Simulation summary

We ran HSE06@PBE on hexagonal MoTe2 and found that its computed largest gap near E_F is 1.093 eV and its computed energy of the lowest unoccupied state relative to the highest occupied state is 1.093 eV. When it is measured, the band gap is 1.0 eV (2H, indirect, bulk).

We ran GGA-PBEsol on a neutral O vacancy (next to 2 Mg and 2 Zn) in MgZn2O3 [I-4m2] (30-atom cell) and found that its computed largest gap near E_F is 1.888 eV and its computed energy of the lowest unoccupied state relative to the highest occupied state is 1.888 eV. Experimentally, MgZn2O3 (alloy, P63mc) has a band gap of 3.99 eV (film, optical transmission).

When trigonal Al6P5N [P31m] is calculated with r²SCAN, the computed largest gap near E_F is 1.895 eV and the computed energy of the lowest unoccupied state relative to the highest occupied state is 1.895 eV.

We ran r²SCAN on orthorhombic GaAl3As4 [Amm2] and found that its computed largest gap near E_F is 1.569 eV and its computed energy of the lowest unoccupied state relative to the highest occupied state is 1.569 eV. As measured, Ga0.25Al0.75As (alloy, F-43m) has a band gap of 2.0 eV (300 K, indirect, Schottky barrier photoresponse).